Computed values

Ag₆SnSO₈ (space group I4₁/amd) was studied in HSE06 hybrid DFT, where its theoretical smallest direct gap equals 0.527 eV.
Sc₂AsSb (space group R3̄m) was studied in TM, where its theoretical band gap equals 0.0 eV.
Hf₂VAl (space group P4/mmm) (fixed Hf₂VIn cell) was studied in TASK (remark: doubtful: the cells may be in different spin or electronic states, so their differences needn't come from the stated change), where its density of states within about 0.2 eV of the Fermi level equals 0.344 states/eV per atom and its mean Fermi velocity equals 4.164 10⁵ m/s.
Within r2SCAN meta-GGA, Lu₃PBi₂ (space group P3̄m1) (under biaxial strain of -1.5% in the (0001) plane) is found to have a density of states within about 0.2 eV of the Fermi level of 0.203 states/eV per atom, an energy relative to the unstrained cell of 5.144 meV/atom and a mean in-plane stress, positive in tension of -1.747 GPa.
Within DFT (PBEsol), CoCuAuNi₂ (space group P4mm) is found to have a density of states within about 0.2 eV of the Fermi level of 0.995 states/eV per atom, a spin polarisation near the Fermi level of -56.19 % and a largest spin moment on one atom of 1.791 μB.
Co2Pt2Ni3 (space group R3m) was studied in EAM (force field), where its shear modulus (Hill average) equals 59.23 GPa, its Young's modulus (Hill average) equals 160.7 GPa, its elastic constant C11 equals 280.4 GPa, its elastic constant C12 equals 148.6 GPa, its elastic constant C13 equals 129.7 GPa and its elastic constant C33 equals 298.0 GPa.
InSc₄N₅ (space group I4/m) (+1.5% (001) biaxial strain, out-of-plane dimension fixed) was studied in optB88-vdW, where its mean electron effective mass equals 0.57 electron masses.
Zr₃O (space group P6₃22) (at p = 15 GPa) was studied in DFT (PBEsol), where its volume equals 16 Å³ per atom. In the lab, Zr3O (R-3c) at ambient pressure shows a volume of 17.83 Å³/atom (diffraction).
Within Stillinger-Weber (force field), Cd₂Hg₅S₄Se₃ (space group R3m) is found to have an elastic constant C44 of 22.89 GPa, a Poisson's ratio (Hill average) of 0.315, a longitudinal speed of sound in a polycrystal of 3.620 km/s, a transverse speed of sound in a polycrystal of 1.881 km/s and an elastic Debye temperature of 210.9 K.
Ge₂TeS₃ (space group C2) (-1% uniaxial deformation along [010]) was studied in revTPSS, where its theoretical band gap equals 1.3 eV.
Within SevenNet-l3i5 (machine-learned potential), Fe4CoMn4 (space group I4/mmm) is found to have a bulk modulus of 251 GPa.
TaW₂Co (space group Fm3̄m) was studied in PET-OMat-S (machine-learned potential) (remark: not the ground state), where its shear modulus (Hill average) equals 77.50 GPa, its Young's modulus (Hill average) equals 208.2 GPa, its elastic constant C11 equals 285.2 GPa, its elastic constant C12 equals 189.8 GPa, its elastic constant C44 equals 107.3 GPa and its Poisson's ratio (Hill average) equals 0.343.
Within r2SCAN meta-GGA, Zr₄MoN₄ (space group I4/m) (under biaxial strain of -1.5% in the (001) plane) is found to have a volume of 12 Å³ per atom.
CsGeSbBr₆ (space group P312) was studied in HSE06 hybrid DFT, where its bulk modulus equals 11 GPa.
Within rVV10, C₆H₁₀Se₆ (space group C2) (at p = 6 GPa) is found to have a mean electron effective mass of 1.09 electron masses.
Within r²SCAN+rVV10, SnSeTe (space group P1) (remark: doubtful: it includes the strain energy of another functional's geometry) is found to have a formation energy of -0.2 eV per atom.